Computed values

Task: estimate the r2SCAN+D3(BJ)-ATM result for CdAgCu (I4mm, no. 107).
Answer: ΔHf 0.05 eV/atom

Q: What does r2SCAN give for Mg2CdZnTe2Se2 (Pmm2)?
A: The ΔHf is -0.94 eV/atom.

Task: estimate the WC result for CsCl-type PdCu.
Answer: ΔHf -0.09 eV/atom
Experiment gives it a formation enthalpy of -0.131 eV/atom.

Q: What does PBEsol give for RbZn₂AlS₄ (I4̄2m, no. 121)?
A: The ΔHf is -0.88 eV/atom.

Q: What does vdW-DF3-opt2 give for Mg₂PtSn (P4/mmm, no. 123)?
A: The ΔHf is -0.51 eV/atom.

Task: estimate the PET-OMat-S (machine-learned potential) result for BaRhIrGa₂ (I4̄m2, no. 119).
Answer: ΔHf -0.55 eV/atom

Task: estimate the PBEsol result for Zn2Ga2Sn2Bi5Sb (C2).
Answer: ΔHf 0.09 eV/atom

Task: estimate the OFR2 result for ZrZn₂Ga (I4/mmm, no. 139).
Answer: ΔHf -0.23 eV/atom